Simulation summary

HSE06 run on Ba2PbBr3I3 in P-62c, #190 finished: density = 5.648 g/cm³, mean nearest-neighbour distance = 3.327 Å, length of lattice vector a = 8.572 Å, unit cell dimension c = 10.19 Å
r2SCAN run on AgScSe2 in P4_2/m, #84 finished: m_h* (harmonic average over directions) = 1.261 mₑ, shear modulus (VRH average) = 3.86 GPa, Hill-averaged Young's modulus = 10.49 GPa, elastic constant C11 = 19.56 GPa, elastic constant C12 = 9.33 GPa
optPBE-vdW run on Ti6NiAl in Pm-3, #200, (001)-plane biaxial strain: +1%, cell clamped out of plane finished: average DOS within approximately ±0.2 eV of the Fermi level = 1.468 states/eV per atom, strain-induced change in total energy = 2.054 meV per atom, mean biaxial stress (tension positive) = 2.569 GPa
PET-OMat-S (machine-learned potential) run on Zn6S2SeTe3 in P3m1 finished: formation energy = -0.57 eV atom⁻¹
PBEsol+DMFT run on hexagonal nickel nitride finished: maximum long-time d-shell magnetic moment in the paramagnetic phase = 0.078 μB, largest instantaneous d-electron local moment = 1.071 μB, quasiparticle mass enhancement factor m*/m_b = 1.519
PET-OMat-S (machine-learned potential) run on Zn3SiGe2C3S3 in P31c, #159 finished: bulk modulus K = 110 GPa
PBEsol run on Mg5ZnSe3Te3 in P3m1, #156, -1.5% isotropic strain within the (11-20) plane finished: atomic volume = 28.4 Å3/atom
r2SCAN run on NaLuRhSb in P-43m, #215 finished: density = 8.464 g/cm³, mean nearest-neighbour distance = 2.851 Å, length of lattice vector a = 6.922 Å
PBEsol run on MgY2Zn2Cd2 in P-1, #2, P-1-ordered, unlike-pair fraction 43% finished: formation energy = -0.30 eV atom⁻¹
PBEsol+D3(BJ) run on K3TeF in Pm-3m, #221 finished: atomic volume = 26.6 Å3/atom
r2SCAN run on Pt3Rh3Al2 in Pmmm, #47 finished: atomic volume = 14.2 Å3/atom
r2SCAN run on TiNb11 in Immm, #71, at a pressure of 2 GPa finished: largest Ti–ligand distance in the first coordination shell = 2.857 Å, volumetric strain = -1.145 %
vdW-DF3-opt1 run on NbPt3 in I4/mmm, #139, (001)-plane biaxial strain: +2.4%, cell clamped out of plane finished: Fermi velocity averaged over the Fermi surface = 4.304 10⁵ m/s
r2SCAN run on K3MnSi2O7 in P-1, #2 finished: calculated E_CBM − E_VBM over the mesh k-points only (may exceed the true E_g, taken as 0 if below 0.1 eV) = 1.00 eV
r2SCAN run on CoAg6Al in P4/mmm, #123, +2.25% isotropic strain within the (001) plane finished: average DOS within approximately ±0.4 eV of the Fermi level = 0.335 states/eV per atom, largest local spin magnetic moment μ_spin = 1.992 μB
PET-MAD-S 1.6 (machine-learned potential) run on Mo3Te4 in R-3, #148, +1.6% isotropic strain within the (11-20) plane finished: atomic volume = 26.8 Å3/atom [lab value: unstrained Mo3Te4 (R-3): volume = 24.94 Å³/atom (293 K, diffraction)]
evGW0@PBEsol run on BeCP2 in I-42d, #122 finished: calculated direct band gap = 1.780 eV
PBEsol run on ordered Mg0.6Hg0.4S0.2Te0.8 in R3m, #160, [1-100] axis strained uniaxially by +2% finished: atomic volume = 31.8 Å3/atom
WC run on A15 Cr3Pt, +2.25% isotropic strain within the (111) plane finished: average DOS within approximately ±0.2 eV of the Fermi level = 1.489 states/eV per atom
GW (G₀W₀@HSE06) run on ordered BaTe0.5Se0.5 in P4/mmm, #123 finished: calculated direct band gap = 2.178 eV
PBEsol run on Hf2TiNiSi4 in Pmm2, #25 finished: average DOS within approximately ±0.2 eV of the Fermi level = 0.481 states/eV per atom
HSE06 run on Ba2ZnSeO6 in R-3m finished: density = 6.488 g/cm³, mean nearest-neighbour distance = 2.042 Å, length of lattice vector a = 5.704 Å, unit cell dimension c = 28.07 Å, mean bond length between the Se site and its 6 nearest neighbours = 1.806 Å
PBEsol run on Zn2PbAs3 in Cm, #8 (remark: doubtful: it relaxed to a cell whose proportions differ from the given one's by over 8%) finished: atomic volume = 24.6 Å3/atom
HSE06 run on SrRu2Pb2 in I4/mmm, #139, at the lattice parameters of SrRu2Ge2 finished: calculated band gap = 0.00 eV
OFR2 run on InGa2 in I4/mmm, #139 finished: average DOS within approximately ±0.2 eV of the Fermi level = 0.414 states/eV per atom, Fermi velocity averaged over the Fermi surface = 13.37 10⁵ m/s
HSE06+D3 run on Hf2SnS5Se in P3m1, #156, -1.5% isotropic strain within the (0001) plane finished: calculated band gap = 1.06 eV
r2SCAN run on La3Li2Sn2 in Immm, +1.2% biaxial strain in the (001) plane finished: largest Sn–ligand distance in the first coordination shell = 2.750 Å, perpendicular strain ε_⊥ along the (001) normal = -0.949 %
r2SCAN run on ordered Cd0.5Zn0.5Te in R3m, #160 (remark: without LO-TO splitting) finished: ω_max(Γ) = 172 cm-1
r2SCAN run on Sc2InTe in P6_3/mmc, #194 finished: bulk modulus K = 62 GPa
PBEsol run on PdNiSi2 in P2_1/m, #11, at a pressure of 6 GPa finished: atomic volume = 12.8 Å3/atom
PBEsol run on EuNi4Sb2 in P4_2/mnm, #136 finished: lowest zone-centre optic mode frequency (negative when imaginary) = 63.02 cm-1
r²SCAN+SOC run on GaSb in Fm-3m finished: atomic volume = 23.7 Å3/atom